Simulation summary

monoclinic O7P2V [P21] was studied in r²SCAN+U shifted to the HSE06 gap, where its principal index of refraction at λ = 589 nm with vibration direction 41° from c equals 1.80, its refractive index nb at 589 nm equals 1.90 and its n(589 nm) at 25° from the a axis equals 1.93.
monoclinic CaHgO4Pb [P2/m] was studied in r2SCAN meta-GGA, where its number of electrons in occupied 6s states per Pb atom equals 1.0, its DOS-weighted average of E − E_VBM over occupied Pb 6s states equals -6.80 eV, its number of electrons in occupied 6p states per Pb atom equals 0.9, its DOS-weighted average of E − E_VBM over occupied Pb 6p states equals -3.16 eV, its number of electrons in occupied 5d states per Hg atom equals 9.9 and its DOS-weighted average of E − E_VBM over occupied Hg 5d states equals -4.95 eV.
SrMg2MnH8 [P-3m1] was studied in r²SCAN shifted to the HSE06 gap, where its static refractive index n(0) equals 1.97, its high-frequency dielectric constant equals 3.89, its n at 589 nm equals 2.05, its optical anisotropy Δn in the long-wavelength limit equals 0.051, its refractive-index anisotropy at 589 nm equals 0.084 and its photon energy at which the direct absorption coefficient reaches 1 μm⁻¹ equals 2.95 eV.
Within r²SCAN+U, trigonal Cs3F9K2Pu [P-3m1] is found to have a mean atoms-in-molecules (AIM) charge on Cs of 0.91 e, a mean atoms-in-molecules (AIM) charge on K of 0.88 e, a mean atoms-in-molecules (AIM) charge on Pu of 2.72 e and a mean atoms-in-molecules (AIM) charge on F of -0.80 e.
Ca4MgSi2N6 [Fddd] was studied in r²SCAN + SOC, where its SOC-induced valence-band spin splitting equals 0.00 meV, its valence-band spin-splitting strength αv equals 0.00 eV Å, its CB spin splitting equals 0.00 meV and its conduction-band spin-splitting constant α equals 0.00 eV Å.
rhombohedral CoF6Ti [R-3] was studied in HSE06 hybrid DFT, where its magnitude of the largest Co magnetic moment within atomic spheres equals 2.67 Bohr magnetons.
Within r2SCAN meta-GGA, Ta5AlSi2 [I4/mcm] is found to have a ρ × λ (worst axis) of 38.9 ×10⁻¹⁶ Ω m².
Within r2SCAN meta-GGA, tetragonal As5Y4Zr [I4/m] is found to have an unscreened plasma frequency of 3.28 eV, an rms Fermi velocity ⟨v_F²⟩^(1/2) of 6.89 ×10⁵ m/s, a product of electrical resistivity ρ and carrier mean free path λ of 31.7 ×10⁻¹⁶ Ω m², a min. plasma freq. of 3.20 eV, a max. plasma freq. of 3.45 eV and a ρ × λ (best axis) of 29.1 ×10⁻¹⁶ Ω m².
Within r²SCAN+rVV10, C16H17N3O3 [P-1] is found to have a number of electrons in occupied 2p states per N atom of 2.7 and a DOS-weighted average of E − E_VBM over occupied N 2p states of -5.31 eV.
Within r²SCAN+rVV10, tetragonal Br4CsGeTl [I4mm] is found to have a minimum Ge–Br interatomic distance of 2.60 angstrom, a minimum Tl–Br interatomic distance of 3.14 angstrom and a minimum Cs–Br interatomic distance of 3.45 angstrom.
Within r²SCAN+U, monoclinic Ca2MnO6Rh [P21/m] is found to have a saturation magnetization of 0.21 T and a spin polarization ratio at the Fermi level of 100 %.
Within r²SCAN+rVV10, orthorhombic C8H6N2O4 [C2221] is found to have an a-axis electron effective mass of 3.6 m_0 and an electron effective mass me* along the b direction of 35 m_0.
Ag6HfF12 [R-3] was studied in HSE06 hybrid DFT, where its calculated band gap equals 0.00 eV.
hexagonal Al3RhSc2 [P63/mmc] was studied in r2SCAN meta-GGA, where its saturation magnetization equals 0.037 T and its spin polarization ratio at the Fermi level equals 20 %.
Mg2GaO2(BO3) [Pbam] was studied in r2SCAN meta-GGA, where its me*[001] equals 0.34 m_0, its electron effective mass me* along the b direction equals 0.44 m_0 and its a-axis electron effective mass equals 0.47 m_0.
Within r²SCAN + SOC, rhombohedral AtCl2Fr [R-3m] is found to have a SOC-induced valence-band spin splitting of 0.00 meV, a valence-band spin-splitting strength αv of 0.00 eV Å, a CB spin splitting of 0.00 meV and a conduction-band spin-splitting constant α of 0.00 eV Å.
Within r²SCAN+rVV10, triclinic AsS4Y [P-1] is found to have a conduction-band mass along the layers of 0.64 m_0, a conduction-band density-of-states effective mass of 1.6 m_0, an effective density of states at the conduction band edge at 300 K of 5.3e+19 cm⁻³, a CB1–CB2 separation of 0.61 eV, a hole effective mass mp* of 2.0 m_0 and an in-plane hole mass of 1.7 m_0.
Fe2CoPt9 [P4/mmm] was studied in r2SCAN meta-GGA, where its number of electrons in occupied 3d states per Fe atom equals 6.4, its normalized first moment of the occupied Fe 3d projected density of states about EF equals -4.14 eV, its number of electrons in occupied 3d states per Co atom equals 7.5, its normalized first moment of the occupied Co 3d projected density of states about EF equals -2.87 eV, its number of electrons in occupied 5d states per Pt atom equals 9.0 and its normalized first moment of the occupied Pt 5d projected density of states about EF equals -3.65 eV.
orthorhombic AuBaHoTe3 [Cmcm] was studied in r²SCAN+rVV10, where its conduction-band density-of-states effective mass equals 0.97 m_0, its effective density of states at the conduction band edge at 300 K equals 2.4e+19 cm⁻³, its CB1–CB2 separation equals 0.10 eV, its hole effective mass mp* equals 0.37 m_0, its DOS effective mass m*_DOS (holes) equals 0.44 m_0 and its valence-band effective DOS at 300 K equals 7.3e+18 cm⁻³.
Hf4CoRu3 [Pmmm] was studied in r2SCAN meta-GGA, where its minimum Hf–Co interatomic distance equals 2.77 angstrom and its minimum Hf–Ru interatomic distance equals 2.78 angstrom.
Nb3Co3Ir2 [Pmmm] was studied in r2SCAN meta-GGA, where its DOS(EF) equals 0.67 per eV per atom.
Fr2LiCeBr6 [Fm-3m] was studied in r²SCAN+U, where its saturation magnetization equals 0.032 T.
trigonal LiNaS2Zn [P3m1] was studied in r2SCAN meta-GGA, where its calculated band gap equals 2.47 eV. In experiments on LiNaS2Zn (alloy, P-3m1), the band gap is 3.41 eV (UV-Vis transmission).
Within r2SCAN meta-GGA, monoclinic AlPt8Zn2 [C2/m] is found to have a L* of 84, an a* value of 0.00, a CIE 1976 b* coordinate of 3 and a C* (CIELAB color) of 3.